Calculated properties

compound & space group & method & mean atomic volume [Å3/atom] & measured \\
\hline
AgK$_2$O$_4$Ta & #123 & r2SCAN meta-GGA & 16 & - \\
Bi$_2$CaSe$_4$ & #119 & r²SCAN+rVV10 & 29 & - \\
scandium carbodiimide & #12 & r²SCAN+rVV10 & 13 & - \\
GaTcZr & #74 & r2SCAN meta-GGA & 17 & - \\
Li2PbSn2 & P4/mmm & r2SCAN meta-GGA & 23 & - \\
ordered Mg$_{0.5}$Cd$_{0.5}$S & #33 & r2SCAN meta-GGA & 24 & - \\
SnYbZn & #186 & r2SCAN meta-GGA & 23 & volume 23.32 Å³/atom (diffraction) \\
CsTa(BO3)2 & R3m & r2SCAN meta-GGA & 16 & CsTa(BO3)2 (Pmn21): volume 14.41 Å³/atom (diffraction) \\